Q: What does DFT-PBEsol give for V$_{4}$Zr$_{4}$SiGe$_{3}$ [I4mm, no. 107]?
A: The volume is 16.3 A^3/atom.

Q: What does r2SCAN+SOC give for SrInN [P4/nmm]?
A: The volume is 20.8 A^3/atom.

Q: What does HSE03 give for AlLaSi [I4$_{1}$md, no. 109]?
A: The volume is 22.7 A^3/atom.

Q: What does DFT-PBEsol give for YNi2Zn4 [I4/mmm]?
A: The volume is 14.2 A^3/atom.

Task: estimate the DFT-r2SCAN result for Al$_{3}$AgZr$_{3}$Si$_{2}$ [P-62m, no. 189].
Answer: volume 17.3 A^3/atom

Task: estimate the DFT-PBEsol result for Cr$_{2}$MnS$_{4}$ [P-1, no. 2].
Answer: volume 15.7 A^3/atom
In the lab, Cr2MnS4 (Fd-3m) shows a volume of 18.45 Å³/atom (diffraction).

Task: estimate the DFT-PBEsol result for NiCoCu$_{10}$ [I4/mmm, no. 139].
Answer: volume 11.2 A^3/atom

Task: estimate the MACE-MPA-0 (machine-learned potential) result for Zr$_{2}$HfK$_{3}$Te$_{6}$ [Cm, no. 8].
Answer: volume 32.1 A^3/atom